First-principles data

[GGA-PBEsol] orthorhombic Fe3Co3PdNi5 in Pmm2, at a pressure of 16 GPa: density of states N(E) averaged over approximately E_F ± 0.4 eV = 0.841 states/eV per atom, spin polarization ratio near the Fermi energy = -38.88 %, highest spin magnetic moment among all atomic sites = 2.723 μ_B
[rev-vdW-DF2] dimorphite (tetraarsenic trisulfide), at a pressure of 2 GPa: volume per atom = 23 A^3/atom; vs experiment: As4S3 (Pnma) at ambient pressure: volume = 26.28 Å³/atom (diffraction)
[GGA-PBEsol] orthorhombic Hf4Ga3Al in Pmm2 (remark: without LO-TO splitting): highest Γ-point phonon frequency = 375 cm⁻¹
[HSE] trigonal AgSnSb in P3m1: density of states N(E) averaged over approximately E_F ± 0.2 eV = 0.379 states/eV per atom, Fermi velocity averaged over the Fermi surface = 12.01 10⁵ m/s
[WC] FeAuSb4 in P2/m, +3% biaxial strain in the (001) plane: density of states N(E) averaged over approximately E_F ± 0.2 eV = 0.686 states/eV per atom, strain energy = 21.53 meV atom⁻¹, average in-plane normal stress (+ tensile, − compressive) = 4.595 GPa
[WC] tetragonal TaMn2Ga in P4/mmm: net magnetization = 0.5 Bohr magnetons per atom
[MS-B86bl] cubic Ba2FeBiO6 in Fm-3m (remark: not the ground state): calculated band-gap energy = 0.0 eV
[r²SCAN] orthorhombic Cs2Li2RhO4 in Immm: highest spin magnetic moment among all atomic sites = 0.585 μ_B
[r²SCAN+SOC] orthorhombic Sn2Si4C5Ge in Pmm2: density of states N(E) averaged over approximately E_F ± 0.4 eV = 0.056 states/eV per atom
[GGA-PBEsol] Mg2Sc2Li in I4/mmm: density of states N(E) averaged over approximately E_F ± 0.2 eV = 1.026 states/eV per atom, VRH shear modulus G = 25.27 GPa, Young's modulus (Voigt–Reuss–Hill average) = 63.52 GPa, C11 = 63.98 GPa, C12 = 28.00 GPa, C13 = 38.19 GPa
[SevenNet-0 (machine-learned potential)] trigonal Ba2MgS3 in P-3m1 (remark: without LO-TO splitting): highest Γ-point phonon frequency = 263 cm⁻¹
[r²SCAN] rhombohedral B2AsBi in R3m, under uniaxial strain of +1% in the [11-20] direction: unit-cell parameter a = 3.643 Å, unit cell dimension c = 35.71 Å, mass density = 7.373 g/cc, ⟨d_NN⟩ = 2.158 Å, minimum first-shell distance around Bi = 2.278 Å, distance from Bi to its farthest first-shell neighbor = 2.395 Å
[PET-OMat-S (machine-learned potential)] CaRuC in P4/nmm: K_0 = 55 GPa
[vdW-DF2] In2Ni3As in R-3m, on the lattice of Mg2Ni3As: calculated band-gap energy = 0.0 eV
[GGA-PBEsol] Li2SiO3 in Cmc21, +3.6% uniaxial strain along [010]: unit-cell parameter a = 9.324 Å, lattice constant b = 5.576 Å, unit cell dimension c = 4.621 Å, mass density = 2.487 g/cc, ⟨d_NN⟩ = 1.731 Å, minimum first-shell distance around O = 1.608 Å; vs experiment: Li2SiO3 (Cmc21): a = 9.394, b = 5.404, c = 4.649 Å (298 K, diffraction, on the paper's own axes); unstrained Li2SiO3 (Cmc21): density = 2.52 g/cm³
[PET-MAD-S 1.6+D3(BJ) (machine-learned potential)] triclinic nitrogen(IV) oxide in P-1, at a pressure of 3 GPa: volume per atom = 11 A^3/atom; vs experiment: NO2 (P21/c) at ambient pressure: volume = 13.54 Å³/atom (228 K, diffraction)